Crystal	Space group	System	Method	Remark	Calculated minimum direct energy gap [eV]	observed
AgBiI4	Imma	+3% shear strain between [100] and [001]	r2SCAN+rVV10	-	1.512	AgBiI4 (alloy, Fd-3m): smallest direct gap = 1.8 eV (film, UV-vis absorption)
CdZn2SeTe2	Cm, monoclinic	-1.2% equibiaxial strain in (010)	PBE0@PBE	-	2.326	-
Cs2SnCdI6	P4/m	+1.5% biaxial strain in the (100) plane, other dimensions held	GGA-PBE	-	1.502	-
ZnScAlO4	R3m	at 4 GPa	GGA-PBEsol	-	3.256	-
Na4SnO3	Cc	-	DFT-LDA	-	1.999	-
BaSr2Ti3O9	P-3m1, trigonal	-	HSE	-	3.478	-
AgBP2S6	-	sheet, biaxial in-plane strain ε = -0.75%	PBEsol+D3	doubtful: it relaxed to a cell whose proportions differ from the given one's by over 8%	1.159	-
Na2CO3	C2/m	+3% biaxial strain in the (001) plane, other dimensions held	HSE06@PBE	-	5.778	-